When trigonal SbCuS$_2$ (space group P3m1) is calculated with PBE, the hole effective mass (harmonic mean over directions) is 0.440 m₀, the G$_{VRH}$ is 27.52 GPa, the VRH Young's modulus is 72.74 GPa, the single-crystal elastic constant C11 is 112.3 GPa and the single-crystal elastic constant C12 is 43.92 GPa.
When cubic NaZnP (space group F-43m) is calculated with PET-OMat-S (machine-learned potential) (remark: without LO-TO splitting), the highest optical phonon frequency at Γ is 279 1/cm.
We ran PBE on wurtzite ZnO (space group P6$_3$mc) ((0001) biaxial strain, ε = -2.4%) and found that its calculated minimum vertical band gap is 0.698 eV. Experiment gives unstrained ZnO (wurtzite, P63mc) a band gap of 3.2 eV.
We ran revPBE on rutile GeO$_2$ (space group P4$_2$/mnm) ((001) biaxial strain, ε = -1.2%) and found that its calculated electronic band gap is 1.79 eV. Measurements on unstrained GeO2 (rutile, P42/mnm) find a band gap of 4.68 eV.
We ran PET-OMAD-S (machine-learned potential) on cubic ScAuGe (space group F-43m) (remark: without LO-TO splitting) and found that its highest optical phonon frequency at Γ is 230 1/cm.
We ran PBE+D3(BJ) on hexagonal BaAlSi (space group P-6m2) and found that its volume per atom is 27.0 Å³/atom.
When stishovite (SiO2) (space group P42/mnm) is calculated with PBEsol, the hole effective mass (harmonic mean over directions) is 1.223 m₀.
We ran PBEsol on tetragonal ordered Sc$_{0.5}$Al$_{0.5}$N (space group P4/mmm) and found that its incompressibility is 227 GPa.
We ran optB86b-vdW on 2H-SnS$_2$ ((0001) biaxial strain, ε = +2%) and found that its calculated minimum vertical band gap is 1.121 eV. As measured, unstrained SnS2 (P-3m1) has a smallest direct gap of 2.88 eV (optical measurement).
When rorisite (CaFCl) (space group P4/nmm) (+3% biaxial strain in the (001) plane, other dimensions held) is calculated with PBEsol, the average nearest-neighbor distance ⟨d$_{NN}$⟩ is 2.586 Å, the shortest Ca–neighbor distance in the first coordination shell is 2.373 Å and the first-shell Ca bond distance (max.) is 2.373 Å.
We ran PET-OMAD-S (machine-learned potential) on tetragonal Ca$_2$ZnN$_2$ (space group I4/mmm) and found that its volume per atom is 15.6 Å³/atom. In experiments on it, the volume is 16.26 Å³/atom (diffraction).
We ran PBE on trigonal TaNbN (space group P3m1) and found that its mean density of states in a window of roughly ±0.2 eV centred on E$_F$ is 0.385 states/eV per atom and its mean magnitude of the group velocity on the Fermi surface is 6.343 10⁵ m/s.
When delta-AuSn (space group P63/mmc) (-0.8% biaxial strain in the (11-20) plane) is calculated with PBEsol, the electron-phonon coupling parameter is 0.496 and the electron mean free path (EMFP) at room temperature is 10.34 nm.
When A15 Nb$_3$Au is calculated with SevenNet-l3i5 (machine-learned potential), the volume per atom is 18.2 Å³/atom. In experiments on Nb3Au (Pm-3n), the volume is 17.73 Å³/atom (diffraction).
We ran PBEsol on B3 AlP (under an applied pressure of 1.5 GPa) (remark: without LO-TO splitting) and found that its highest optical phonon frequency at Γ is 444 1/cm. Experiment gives AlP (zincblende, F-43m) at ambient pressure a zone-centre TO phonon of 54.5 meV.
We ran PBEsol on delafossite CuAlO2 (space group R-3m) (at 8 GPa) and found that its single-crystal elastic constant C33 is 664.4 GPa, its single-crystal elastic constant C44 is 33.38 GPa and its ν$_{VRH}$ is 0.327.
When B1 LiCl is calculated with PBEsol (remark: doubtful), the hole effective mass (harmonic mean over directions) is 1.107 m₀.
We ran PBEsol on hexagonal PdTe (under an applied pressure of 3 GPa) and found that its softest optical mode frequency at q = 0 (negative if unstable) is 84.03 1/cm, its phonon resistivity ρ$_{ph}$ perpendicular to c at room temperature is 24.07 uOhm cm, its phonon-induced electrical resistivity in the c direction at room temperature is 15.76 uOhm cm and its electron mean free path (EMFP) at room temperature is 5.847 nm. Experiment gives PdTe (NiAs-type hexagonal, P63/mmc) at ambient pressure a resistivity of 61.7 μΩ cm (single crystal, 300 K, four-probe resistivity).
When trigonal W$_2$Ag (space group P-3m1) is calculated with RPBE, the mean density of states in a window of roughly ±0.2 eV centred on E$_F$ is 0.700 states/eV per atom and the mean magnitude of the group velocity on the Fermi surface is 4.435 10⁵ m/s.
We ran HSE06 on tetragonal B$_3$N$_2$As (space group I-4m2) ((001) biaxial strain, ε = -1.6%) and found that its calculated minimum vertical band gap is 1.794 eV.
We ran PW91 on L12 NbRh$_3$ and found that its mean density of states in a window of roughly ±0.2 eV centred on E$_F$ is 0.610 states/eV per atom and its mean magnitude of the group velocity on the Fermi surface is 5.042 10⁵ m/s.
We ran PBEsol on rhombohedral Al$_4$C$_3$ ((0001) biaxial strain, ε = +1%) and found that its single-crystal elastic constant C33 is 362.1 GPa, its single-crystal elastic constant C44 is 105.0 GPa, its E(ε) − E(0) is 2.880 meV atom⁻¹, its average in-plane normal stress (+ tensile, − compressive) is 4.145 GPa, its ν$_{VRH}$ is 0.210 and its longitudinal sound speed in the polycrystalline material is 10.17 km s⁻¹.
We ran PBEsol on hexagonal AgSn$_3$ (space group P-6m2) and found that its ρ is 8.078 g cm⁻³, its average nearest-neighbor distance ⟨d$_{NN}$⟩ is 3.042 Å, its length of lattice vector a is 3.308 Å, its c-axis length is 10.06 Å and its average of the 12 shortest interatomic distances from the Sn site is 3.270 Å.
We ran PET-OMAD-S (machine-learned potential) on PbTe (space group P-6m2) and found that its volume per atom is 33.8 Å³/atom. As measured, PbTe (Fm-3m) has a volume of 33.73 Å³/atom (diffraction).
When wurtzite BAs (space group P6$_3$mc) is calculated with revPBE+D3(BJ), the conduction-band effective mass is 0.31 m₀.
When infinite-layer CaCuO$_2$ (under an applied pressure of 20 GPa) is calculated with PET-OMAD-S (machine-learned potential), the softest optical mode frequency at q = 0 (negative if unstable) is 125.6 1/cm.
When tetragonal NbCu$_2$Ir (space group P4/mmm) is calculated with r2SCAN, the (ρλ)_avg over directions is 7.339 10⁻¹⁶ Ω m², the in-plane ρλ product is 5.927 10⁻¹⁶ Ω m², the ρ$_{0λ}$ along c is 14.02 10⁻¹⁶ Ω m², the ν$_{VRH}$ is 0.393, the longitudinal sound speed in the polycrystalline material is 4.713 km s⁻¹ and the S-wave velocity of the polycrystalline material is 1.979 km s⁻¹.
We ran PBEsol on tetragonal IrPtNiAl$_3$ (space group P4mm) and found that its single-crystal elastic constant C33 is 230.6 GPa, its single-crystal elastic constant C44 is 116.1 GPa, its polarization-averaged intraband plasma energy is 5.278 eV, its ω$_p$ (basal plane) is 5.361 eV, its Drude plasma energy ħω_p along the c axis is 5.107 eV and its (ρλ)_avg over directions is 12.77 10⁻¹⁶ Ω m².
We ran optB88-vdW on cubic LiCdP (space group F-43m) (keeping the LiZnP lattice) and found that its softest optical mode frequency at q = 0 (negative if unstable) is 272.2 1/cm.
When rhombohedral ZrSiC$_2$ (space group R3m) is calculated with r2SCAN, the length of lattice vector a is 3.309 Å, the c-axis length is 16.90 Å, the ρ is 4.456 g cm⁻³ and the average nearest-neighbor distance ⟨d$_{NN}$⟩ is 1.973 Å.
We ran PBEsol on Pt2Ga3 (space group P-3m1) (+0.75% biaxial strain in the (0001) plane) and found that its strain component in the direction normal to (0001) is -0.790 %.
When tetragonal NiZn$_3$ (space group P4/mmm) (keeping the NiCu$_3$ lattice) is calculated with PBE (remark: doubtful), the mean magnitude of the group velocity on the Fermi surface is 6.728 10⁵ m/s.